{"compound": "L12-ordered NiPd3", "method": "PET-OMat-S (machine-learned potential)", "bulk modulus [GPa]": 158}
{"compound": "Pd4Se7S", "space_group": "R3, rhombohedral", "method": "PET-OMat-S (machine-learned potential)", "bulk modulus [GPa]": 79}
{"compound": "Hf6NbN7", "space_group": "R-3m, rhombohedral", "method": "PET-OMAD-S (machine-learned potential)", "bulk modulus [GPa]": 256}
{"compound": "Mg2GeSnN4", "space_group": "Pc", "method": "MACE-MPA-0 (machine-learned potential)", "bulk modulus [GPa]": 132}
{"compound": "CuInSSe", "space_group": "Cc", "method": "PBE", "bulk modulus [GPa]": 58}
{"compound": "Ge4S2SeTe", "space_group": "Pm, monoclinic", "method": "rev-vdW-DF2", "bulk modulus [GPa]": 29}
{"compound": "BaScO2F", "space_group": "P4/mmm, tetragonal", "method": "r2SCAN+rVV10", "bulk modulus [GPa]": 133}
{"compound": "LaY3Ge2I4", "space_group": "Pm", "method": "PBE+D3(BJ)", "bulk modulus [GPa]": 26}
{"compound": "Mg3SnSe4", "space_group": "Pm-3m, cubic", "method": "PBE", "bulk modulus [GPa]": 56}
{"compound": "Hg5ZnSe3Te3", "space_group": "Cm, monoclinic", "method": "SevenNet-l3i5 (machine-learned potential)", "bulk modulus [GPa]": 38}
{"compound": "Ga2Te2S", "space_group": "Cc, monoclinic", "method": "PBE", "bulk modulus [GPa]": 25}
{"compound": "GaBAl10N12", "space_group": "P1, triclinic", "method": "PET-MAD-S 1.6+D3(BJ) (machine-learned potential)", "bulk modulus [GPa]": 210}
{"compound": "GeS", "space_group": "R3m, rhombohedral", "experiment": "GeS (alpha-SnS type, Pnma): bulk modulus = 40.7 GPa", "method": "rev-vdW-DF2", "bulk modulus [GPa]": 44}
{"compound": "cubic perovskite BaNbO3", "space_group": "Pm-3m", "method": "PBE", "bulk modulus [GPa]": 169}
{"compound": "MgSc7", "space_group": "P-6m2, hexagonal", "method": "PET-MAD-S 1.6 (machine-learned potential)", "bulk modulus [GPa]": 46}
{"compound": "GaBSbP", "space_group": "I2_12_12_1, orthorhombic", "method": "PET-OMat-S (machine-learned potential)", "bulk modulus [GPa]": 85}
{"compound": "L10 AgPd", "space_group": "P4/mmm", "method": "EAM (force field)", "bulk modulus [GPa]": 145}
{"compound": "CdZnTe2", "space_group": "Cm, monoclinic", "method": "r²SCAN", "bulk modulus [GPa]": 45}
{"compound": "Pt12PdAu2", "space_group": "C2/m, monoclinic", "method": "EAM (force field)", "bulk modulus [GPa]": 245}
{"compound": "As4P3I3", "space_group": "Cm, monoclinic", "method": "PET-OMat-S+D3(BJ) (machine-learned potential)", "bulk modulus [GPa]": 29}
{"compound": "AuCu3Sn4", "space_group": "P-3m1", "method": "PBEsol", "bulk modulus [GPa]": 92}
{"compound": "Mg5CdSe4S2", "space_group": "Cm", "method": "MACE-MPA-0 (machine-learned potential)", "bulk modulus [GPa]": 47}
{"compound": "SnGe4Se2Te3", "space_group": "Cm, monoclinic", "method": "PET-MAD-S 1.6 (machine-learned potential)", "bulk modulus [GPa]": 28}
{"compound": "Cu3In2AlO6", "space_group": "C2/m, monoclinic", "method": "MACE-MPA-0 (machine-learned potential)", "bulk modulus [GPa]": 128}
{"compound": "BiSbSeTe2", "space_group": "R3m, rhombohedral", "method": "PET-OMat-S+D3(BJ) (machine-learned potential)", "bulk modulus [GPa]": 44}
{"compound": "Li4Mg3Hg", "space_group": "Im-3m, cubic", "method": "PBE", "bulk modulus [GPa]": 28}
{"compound": "TiHf2NbC4", "space_group": "C2/m, monoclinic", "method": "PET-MAD-S 1.6 (machine-learned potential)", "bulk modulus [GPa]": 242}
{"compound": "cubic TiC", "experiment": "bulk modulus = 240 GPa", "method": "GFN1-xTB (tight binding)", "bulk modulus [GPa]": 273}
{"compound": "rocksalt YN", "space_group": "Fm-3m, cubic", "method": "LDA", "bulk modulus [GPa]": 184}
{"compound": "CuRu3", "space_group": "Pm-3m, cubic", "method": "PBEsol", "bulk modulus [GPa]": 283}
{"compound": "SnGeO4", "space_group": "Cmmm", "method": "rigid-ion Morse (force field)", "bulk modulus [GPa]": 247}
{"compound": "ZrTi3Si4", "space_group": "Pm, monoclinic", "method": "PET-OMAD-S (machine-learned potential)", "bulk modulus [GPa]": 143}